When V_In^0 in InAlO3 (R3c, no. 161) (40-atom cell) is calculated with PBEsol, the computed largest energy gap near the Fermi level is 2.114 eV and the computed energy separation between the highest filled and lowest empty states is 0.000 eV. When Ti_i^0 in Hf2ZrTiO8 (P-42m, no. 111) (24-atom cell) is calculated with revTPSS, the computed largest energy gap near the Fermi level is 2.374 eV and the computed energy separation between the highest filled and lowest empty states is 0.721 eV. When a two-dimensional (2D) nanosheet of AuBr is calculated with PBEsol, the computed largest energy gap near the Fermi level is 1.988 eV and the computed energy separation between the highest filled and lowest empty states is 1.988 eV. We ran PBE on Se_P in In3AlP4 (P-42m, no. 111) (under -2.4% of biaxial strain in the (001) plane, 6.25% Se) and found that its computed largest energy gap near the Fermi level is 1.161 eV and its computed energy separation between the highest filled and lowest empty states is 0.000 eV. Experimentally, In3AlP4 (alloy, P63mc) has a band gap of 2.05 eV (nanostructure, 300 K, cathodoluminescence). We ran HSE06 on Sn3Si3N8 (P-6, no. 174) and found that its computed largest energy gap near the Fermi level is 2.808 eV and its computed energy separation between the highest filled and lowest empty states is 2.808 eV. When La substituting for Y (site 2 of 2) in cubic Y2O3 (Ia-3) (1 in 16) is calculated with HSE06@PBE, the computed largest energy gap near the Fermi level is 5.633 eV and the computed energy separation between the highest filled and lowest empty states is 5.633 eV. Experimentally, undoped Y2O3 (Ia-3) has a band gap of 5.6 eV (approximate). When Mg2GeSiO6 (R3, no. 146) is calculated with LDA, the computed largest energy gap near the Fermi level is 4.348 eV and the computed energy separation between the highest filled and lowest empty states is 4.348 eV. We ran HSE06@PBE on Sn substituting for B in cristobalite-type BPO4 (I-4) (1 in 8) and found that its computed largest energy gap near the Fermi level is 4.175 eV, its computed energy separation between the highest filled and lowest empty states is 1.399 eV, its net spin magnetic moment per cell is 1 μB and its maximum site-projected spin moment is 0.271 μB. We ran LDA on Ge4STe3 (Pm, no. 6) (remark: doubtful: the result may owe much to the strain of another method's geometry) and found that its computed largest energy gap near the Fermi level is 0.204 eV and its computed energy separation between the highest filled and lowest empty states is 0.204 eV. When a neutral Te vacancy in 2H-WTe2 (P63/mmc) (24-atom cell) is calculated with PBE0@PBE, the computed largest energy gap near the Fermi level is 1.307 eV and the computed energy separation between the highest filled and lowest empty states is 1.307 eV. Measurements on WTe2 (1T') find a band gap of 0.06 eV (monolayer, film, epitaxial, approximate, spin-orbit gap, STS and ARPES). We ran HSE06@PBE on a neutral Cl vacancy in Ca3AsCl3 (Pm-3m) (28-atom cell) and found that its computed largest energy gap near the Fermi level is 1.531 eV, its computed energy separation between the highest filled and lowest empty states is 1.069 eV, its net spin magnetic moment per cell is 1 μB and its maximum site-projected spin moment is 0.022 μB. We ran PBEsol0 on Te_As in Al2AsSb (P3m1, no. 156) (1 in 9) and found that its computed largest energy gap near the Fermi level is 0.604 eV, its computed energy separation between the highest filled and lowest empty states is 0.159 eV, its net spin magnetic moment per cell is 1 μB and its maximum site-projected spin moment is 0.038 μB. When V_N^0 (site 1 of 2) in BN (P-6m2, no. 187) (36-atom cell) is calculated with rev-vdW-DF2, the computed largest energy gap near the Fermi level is 2.401 eV and the computed energy separation between the highest filled and lowest empty states is 0.000 eV. Measurements on undoped BN (P-6m2) find an optical gap of 6.04 eV (deep-UV cryogenic micro-photoluminescence of the exciton). When a sheet of BiInSe3 (under -0.8% of biaxial strain in its plane) is calculated with HSE06+D3(BJ)-ATM, the computed largest energy gap near the Fermi level is 1.754 eV and the computed energy separation between the highest filled and lowest empty states is 1.754 eV. We ran B3LYP on In2Ga3N5 (R3m, no. 160) and found that its computed largest energy gap near the Fermi level is 1.754 eV and its computed energy separation between the highest filled and lowest empty states is 1.754 eV. In the lab, In2Ga3N5 (alloy, P63mc) shows a band gap of 2.05 eV (film, optical transmission). We ran r²SCAN on Ga_Sc^0 in Sc3Al2GaN6 (R3, no. 146) (24-atom cell) and found that its computed largest energy gap near the Fermi level is 3.204 eV and its computed energy separation between the highest filled and lowest empty states is 3.204 eV. We ran PBEsol0 on C substituting for N in γ-Ge3N4 (Fd-3m) (1 in 16) and found that its computed largest energy gap near the Fermi level is 1.568 eV, its computed energy separation between the highest filled and lowest empty states is 0.000 eV, its net spin magnetic moment per cell is 1 μB and its maximum site-projected spin moment is 0.351 μB. When Zn2SeTe (P2, no. 3) is calculated with PBE, the computed largest energy gap near the Fermi level is 0.484 eV and the computed energy separation between the highest filled and lowest empty states is 0.484 eV. Experimentally, ZnSe0.5Te0.5 (alloy, F-43m) has a band gap of 2.3 eV. When Pt substituting for Pd in Cs2PdF6 (Fm-3m) (1 in 4) is calculated with PBEsol, the computed largest energy gap near the Fermi level is 1.615 eV and the computed energy separation between the highest filled and lowest empty states is 1.615 eV. We ran vdW-DF-cx on Li_Nb^0 (site 1 of 2) in NaLiNb2O6 (R3, no. 146) (40-atom cell) and found that its computed largest energy gap near the Fermi level is 2.890 eV and its computed energy separation between the highest filled and lowest empty states is 0.000 eV. When GeSi2N4 (Cc) is calculated with HSE06@PBE, the computed largest energy gap near the Fermi level is 4.827 eV and the computed energy separation between the highest filled and lowest empty states is 4.827 eV. When a neutral Se interstitial in Cd2Zn3S4Se (R3m) (40-atom cell) is calculated with HSE06+D4, the computed largest energy gap near the Fermi level is 1.773 eV and the computed energy separation between the highest filled and lowest empty states is 1.773 eV. When a neutral O vacancy (next to 3 Nb) in B-Nb2O5 (C2/c) (28-atom cell) is calculated with HSE06@PBE, the computed largest energy gap near the Fermi level is 3.301 eV and the computed energy separation between the highest filled and lowest empty states is 0.813 eV. When undoped Nb2O5 (phase not stated) is measured, the band gap is 3.41 eV. When O_N (site 4 of 5) in Sc2In2GaN5 (Cm, no. 8) (1 in 15) is calculated with PW91, the computed largest energy gap near the Fermi level is 1.511 eV and the computed energy separation between the highest filled and lowest empty states is 0.000 eV.